First-principles data

Within r²SCAN, CsVO3 (space group Pbcm) is found to have a formation energy per atom of -2.57 eV atom⁻¹.
BiVO2(SeO3)2 (space group P21/c) was studied in HSEsol, where its formation energy per atom equals -1.38 eV atom⁻¹.
Zr5Pb3 (space group P6_3/mcm) was studied in r2SCAN+D4, where its formation energy per atom equals -0.38 eV atom⁻¹. In the lab, it shows a formation enthalpy of -404.8 kJ/mol (high-temperature direct synthesis calorimetry).
Within HSE06+D3, δ-titanium dihydride (space group Fm-3m) is found to have a formation energy per atom of -0.59 eV atom⁻¹. As measured, it has a formation enthalpy of -144.4 kJ/mol, or -0.4987 eV/atom (powder, experimental value quoted from a compilation).
Th3Si2 (space group P4/mbm) was studied in LAK, where its formation energy per atom equals -0.67 eV atom⁻¹. Experiment gives it a formation enthalpy of -0.5906 eV/atom (tetragonal, 298 K).
Within LAK, Sb5O7I (space group P2_1/c) is found to have a formation energy per atom of -1.34 eV atom⁻¹.
manganese dibromide (space group P-3m1) was studied in r2SCAN+U+rVV10, where its formation energy per atom equals -1.26 eV atom⁻¹. When it is measured, the formation enthalpy is -384.9 kJ/mol (hexagonal, 298 K).
beta-strontium carbodiimide (space group R-3m) was studied in r²SCAN, where its formation energy per atom equals -0.98 eV atom⁻¹. Experiment gives SrCN2 (phase not stated) a formation enthalpy of -72.5 kcal/mol (298 K).
Os2Si3 (space group Pbcn) was studied in HSE, where its formation energy per atom equals -0.57 eV atom⁻¹. In experiments on it, the formation enthalpy is -49.5 kcal/mol (298 K).
gamma-lithium metaaluminate was studied in optB86b-vdW, where its formation energy per atom equals -2.88 eV atom⁻¹. Experiment gives it a formation enthalpy of -3.08 eV/atom (298 K, Kubaschewski's thermochemical tables).
YNiGe3 (space group Cmmm) was studied in PBE0, where its formation energy per atom equals -0.64 eV atom⁻¹.
Within GGA-PBE, L21 Co2MnSn is found to have a formation energy per atom of -0.09 eV atom⁻¹. In the lab, it shows a formation enthalpy of -62.41 kJ/mol (powder, 298 K, high-temperature direct synthesis calorimetry).